Formula & Space group & System & Theory & Remark & Result & measured \\
\hline
Ca₂NiN₂ & C2/m, No. 12 & +0.5% uniaxial strain parallel to [010] & HISS & doubtful & calculated smallest valence-to-conduction band gap at the same k-point 0.889 eV & - \\
CrPt₇ & I4/mmm, No. 139 & [001] axis strained by +3%, remaining dimensions unchanged & PBEsol & doubtful & net magnetic moment μ 0.3 μB per atom & - \\
SrY₂S₃ & P3̄m1, No. 164 & P3m1 chemical order, 33% hetero-pairs & MACE-MPA-0 (machine-learned potential) & - & polycrystalline shear modulus in the Voigt-Reuss-Hill approximation 43.64 GPa; Hill-averaged Young's modulus 109.3 GPa; elastic modulus C11 129.7 GPa; elastic modulus C12 38.54 GPa; elastic modulus C13 53.65 GPa; elastic modulus C33 109.0 GPa & - \\
TiSn₂SSe₅ & P3m1, No. 156 & - & r²SCAN+rVV10 & doubtful & electron effective mass 0.81 m₀ & - \\
LiCdInTe₂Se & P1, No. 1 & P1 chemical order, 50% hetero-pairs & r2SCAN & - & total-energy difference E − E(ordered Cm) 25.69 meV/atom & - \\
Na₂ZnSnSe₄ & I4̄2m, No. 121 & - & DD-RSH-CAM & - & calculated band gap E_g 2.7 eV & - \\
InGa₃Al₂As₂Sb₄ & P1, No. 1 & P1 chemical order, 43% hetero-pairs & PET-MAD-S 1.6 (machine-learned potential) & - & energy relative to the P1 ordering with 50% unlike pairs 6.746 meV/atom & - \\
IrGa₂Al₆ & P6̄2m, No. 189 & - & r2SCAN & - & elastic modulus C33 102.3 GPa; elastic modulus C44 34.46 GPa; ν_VRH 0.302; aggregate compressional wave velocity V_P 5.165 km s⁻¹; transverse elastic wave velocity in the polycrystal 2.751 km s⁻¹; Debye temperature from elastic wave velocities 359.9 K & - \\
URhSb & F-43m & - & PBEsol & - & bulk modulus B_0 134 GPa & - \\
Ru₃Ge & Fm3̄m, No. 225 & lattice fixed to that of Fe₃Ge & WC & - & net magnetic moment μ 0.0 μB per atom & - \\
CaAl2 & R-3m & - & MACE-MPA-0 (machine-learned potential) & doubtful: it relaxed to a cell whose proportions differ from the given one's by over 8% & cell volume per atom 23 Å³/atom & CaAl2 (Fd-3m): volume = 21.49 Å³/atom (diffraction) \\
36H-SiC & P3m1 & +4.5% uniaxial strain along [0001] & B1WC & - & calculated smallest valence-to-conduction band gap at the same k-point 3.942 eV & unstrained SiC (3C, F-43m): smallest direct gap = 6.0 eV (298 K) \\
COS & R3m, No. 160 & at 3 gigapascals & rev-vdW-DF2 & - & harmonic average of the effective mass of holes over crystal directions 2.714 m₀ & - \\
Rb₂MoOCl₅ & I4mm, No. 107 & -1% (110) biaxial strain & r2SCAN & - & largest local magnetic moment (spin contribution) 0.878 μB; E_strained − E_unstrained 0.530 meV/atom; half-trace of the in-plane stress tensor (compression negative) -0.240 GPa & - \\
CV₂ & Pbcn, No. 60 & at 2.5 gigapascals & PBEsol & - & calculated band gap E_g 0.0 eV & VC0.5 (alloy, orthorhombic, Pbcn) at ambient pressure: band gap = 0 eV (a metal, no gap) \\
BaAg₂SiSe₂Te₂ & Fmm2, No. 42 & [001] axis strained by +3%, remaining dimensions unchanged & PBEsol & - & E_strained − E_unstrained 2.644 meV/atom; longitudinal stress in uniaxial tension (+) or compression (−) 1.031 GPa & - \\
CaPt₂GaPb & P4/nmm, No. 129 & -0.8% (001) biaxial strain & optB88-vdW & - & calculated band gap E_g 0.0 eV & - \\
InNbO4 & P2/c & +0.5% uniaxial strain along [010] & evGW@r²SCAN & - & calculated smallest valence-to-conduction band gap at the same k-point 5.539 eV; median optical excitation energy 9.594 eV & - \\
La₈Cu₂Ag & C2/m, No. 12 & - & HSE06 & - & density of states N(E) averaged over approximately E_F ± 0.4 eV 0.805 states/eV per atom & - \\
ScGaBr₆ & Fm3̄m, No. 225 & - & LAK & - & cell volume per atom 35 Å³/atom & - \\
Fe₂Co₅Ni & I4/mmm, No. 139 & -1% uniaxial strain parallel to [001] & HSE06 & - & calculated band gap E_g 0.0 eV & - \\
Zr₈Ru₃Zn & P4/mmm, No. 123 & - & MACE-MPA-0 (machine-learned potential) & - & formation enthalpy -0.4 eV/atom & - \\
TaSn₂SSe₅ & P3m1, No. 156 & - & LDA & doubtful: it includes the strain energy of another functional's geometry & formation enthalpy -0.5 eV/atom & - \\
CsCrSO₆ & P312, No. 149 & ferromagnetic alignment & M11 & - & calculated band gap E_g 7.4 eV & - \\
Zn₃Sb₂ & C2/m, No. 12 & -1.2% (010) biaxial strain & r2SCAN & - & cell volume per atom 25 Å³/atom & - \\
Cr2Mn3Al & P4/mmm & at 7.5 GPa & r2SCAN & - & calculated band gap E_g 0.0 eV & - \\
Cr₂GaC MAX phase & P6₃/mmc, No. 194 & -3% (0001) biaxial strain & PBEsol & - & cell volume per atom 10 Å³/atom & - \\
Pb2ZnO3 & P-3m1 & - & PBEsol+D3(BJ) & - & cell volume per atom 14 Å³/atom & - \\
cubic double perovskite Ba₂MgWO₆ & - & - & PBEsol & - & calculated band gap E_g 2.9 eV & - \\
W6PtCu & P4/mmm & - & MACE-MPA-0 (machine-learned potential) & - & polycrystalline shear modulus in the Voigt-Reuss-Hill approximation 65.25 GPa; Hill-averaged Young's modulus 181.4 GPa; elastic modulus C11 330.3 GPa; elastic modulus C12 241.9 GPa; elastic modulus C13 252.8 GPa; elastic modulus C33 329.7 GPa & - \\
AlAsSSe₃ & P1, No. 1 & +0.8% uniaxial strain parallel to [010] & HISS & - & calculated smallest valence-to-conduction band gap at the same k-point 2.636 eV; E_strained − E_unstrained 0.111 meV/atom; longitudinal stress in uniaxial tension (+) or compression (−) 0.170 GPa & - \\
ordered GeMg₁.₅Zn₀.₅O₃ & P4mm, No. 99 & - & r²SCAN+rVV10 & - & cell volume per atom 14 Å³/atom & - \\